formula & symmetry & case & theory & remark & calculated smallest direct gap [eV] & observed \\
\hline
rhombohedral SnZnLa2O6 & R-3 & - & r2SCAN0 & - & 6.018 & - \\
monoclinic TiZr2HfO8 & P2 & - & GGA-PBEsol & - & 2.978 & - \\
tetragonal SnSiC2 & P-4m2 & +2.4% biaxial strain in the (001) plane, other dimensions held & revPBE & - & 2.058 & - \\
cubic LiI & Fm-3m & - & GW (G0W0 from PBE) & - & 6.295 & band gap 6.4 eV \\
rock-salt YN & Fm-3m & - & B3LYP & - & 2.078 & smallest direct gap 1.45 eV (powder, optical absorption edge) \\
trigonal Al2InP3 & P3m1 & at 2 GPa & PBE+D3(BJ) & - & 2.063 & - \\
γ-CuBr & F-43m & +1.6% uniaxial strain along [110] & BLYP & - & 0.741 & unstrained CuBr (zinc blende, F-43m): band gap 3.05 eV (298 K) \\
trigonal SnSi2Ge3 & P3m1 & +1% biaxial strain in the (0001) plane & r2SCAN+rVV10 & doubtful: the gap is so narrow that the bands may be crossed or inverted & 0.076 & - \\
trigonal ZnCdCaS3 & P3m1 & +1% biaxial strain in the (0001) plane & HSE & - & 2.405 & - \\
tetragonal Sn2LaKO6 & P4/mmm & - & HSE06@PBE & - & 3.748 & - \\
monoclinic PbSi2N4 & Cc & - & HSE06@PBE & - & 2.165 & - \\
orthorhombic TiO2 & Pnma & - & B3LYP & - & 5.150 & TiO2 (anatase, I41/amd): smallest direct gap 3.98 eV (experiment quoted from earlier work) \\
orthorhombic Zr2MgO5 & Cmcm & - & HSE06@PBE & - & 6.543 & - \\
monoclinic Zn2CdO3 & Cm & +2% uniaxial strain along [010], other dimensions held & HSE06@PBE & - & 1.736 & - \\
ZrHfS2Se2 & - & freestanding sheet, +2% biaxial strain in its plane & HSE06@PBE & - & 1.861 & - \\
trigonal YLaO3 & P3m1 & - & GGA-PBE & - & 4.425 & - \\